Calculated properties

| Formula | Symmetry | Case | Method | Remark | Result | experiment |
|---|---|---|---|---|---|---|
| Hf4ZrC5 | I4/mmm, #139 | - | PET-OMat-S (machine-learned potential) | - | lowest zone-center optical phonon frequency (negative if imaginary) 86.51 cm^-1 | - |
| AlVTe4 | P-6m2, #187 | keeping the GaVTe4 lattice | PBE+D3(BJ) | - | magnetization M 0.16 μ_B/atom | - |
| 3C-SiC | - | - | PBEsol+D3(BJ) | - | cell volume per atom 10.2 Å^3/atom | volume = 10.35 Å³/atom (diffraction) |
| MnAu2Al | Fm-3m | - | r2SCAN meta-GGA | - | DOS near EF (about ±0.2 eV) 0.347 states/eV per atom; average vF 9.254 10⁵ m/s; near-EF spin polarization -32.02 %; maximum site-projected spin moment 4.025 Bohr magnetons | - |
| NaLaTi2O6 | Amm2 | - | DFT-LDA | - | calculated band gap Eg 2.04 eV | - |
| rock-salt NaH | - | +2% (001) biaxial strain | DFT-LDA | - | cell volume per atom 13.3 Å^3/atom | unstrained NaH (Fm-3m): volume = 14.53 Å³/atom (diffraction) |
| rutile VO2 | - | +2.25% shear, axes [001] and [110] | DFT-LDA | - | magnetization M 0.31 μ_B/atom | - |
| VWO5 | I4mm, #107 | - | MACE-MPA-0 (machine-learned potential) | - | cell volume per atom 17.5 Å^3/atom | - |
| In3BAs4 | Pm, #6 | - | PET-OMat-S (machine-learned potential) | - | isotropic shear modulus μ (Hill approximation) 26.89 GPa; Young's modulus (Voigt–Reuss–Hill average) 69.44 GPa | - |
| Ge2Si | Imm2 | - | DFT (PBE) | doubtful | effective mass of electrons 0.13 m_e | - |
| Ti2AlC MAX phase | - | under 9 GPa | PET-OMat-S (machine-learned potential) | - | cell volume per atom 13.2 Å^3/atom | - |
| K2Li8NbVO10 | P1, #1 | - | PET-OMat-S (machine-learned potential) | - | lowest zone-center optical phonon frequency (negative if imaginary) 85.19 cm^-1 | - |
| Hg4GaVO8 | F222, #22 | - | vdW-DF-C09 | - | calculated smallest direct gap 0.872 eV | - |
| FeCo2NiB2 | Cm | - | RPBE | doubtful: it includes the strain energy of another functional's geometry | formation enthalpy -0.19 eV/atom | - |
| h-BN | P63/mmc | -2% uniaxial strain along [11-20] | HSE06@PBE | - | calculated band gap Eg 4.88 eV | unstrained BN (hexagonal, P63/mmc): band gap = 6.4 eV (approximate) |
| Cd3Zn3STe5 | P3m1, #156 | - | Stillinger-Weber (force field) | - | lowest zone-center optical phonon frequency (negative if imaginary) 26.35 cm^-1 | - |
| Al4PAsSb2 | Pm | - | PET-OMat-S (machine-learned potential) | without LO-TO splitting | maximum zone-center phonon frequency (no LO-TO splitting) 396 cm^-1 | - |
| V2S3Te | P3m1 | - | PBE+D3(BJ) | - | mass density 4.973 g cm⁻³; mean distance to the closest neighbouring atom 2.400 Å; a 3.228 Å; c lattice constant 12.05 Å; average distance from the V site to its 6 nearest neighbors 2.433 Å | - |
| Ti3Nb2WN6 | Cmmm, #65 | - | DFT (PBE) | - | DOS near EF (about ±0.4 eV) 0.490 states/eV per atom | - |
| Na7LiB4O10 | P1 | +2% biaxial strain in the (001) plane, other dimensions held | DFT (PBE) | - | calculated band gap Eg 3.53 eV | - |
| fcc Ir | Fm-3m | - | DFT (PBEsol) | - | DOS near EF (about ±0.2 eV) 0.917 states/eV per atom; average vF 7.928 10⁵ m/s | - |
| Ni4AgCuSn2 | P4/mmm, #123 | - | PET-OMat-S (machine-learned potential) | - | lowest zone-center optical phonon frequency (negative if imaginary) 56.49 cm^-1 | - |
| Ta2CS | Amm2, #38 | - | revPBE | doubtful: the average over energy may be far from the value at the Fermi level itself, and can even change the other way | DOS near EF (about ±0.4 eV) 0.337 states/eV per atom | - |
| KLaZr2O6 | Imm2, #44 | - | DFT (PBE) | - | cell volume per atom 14.2 Å^3/atom | - |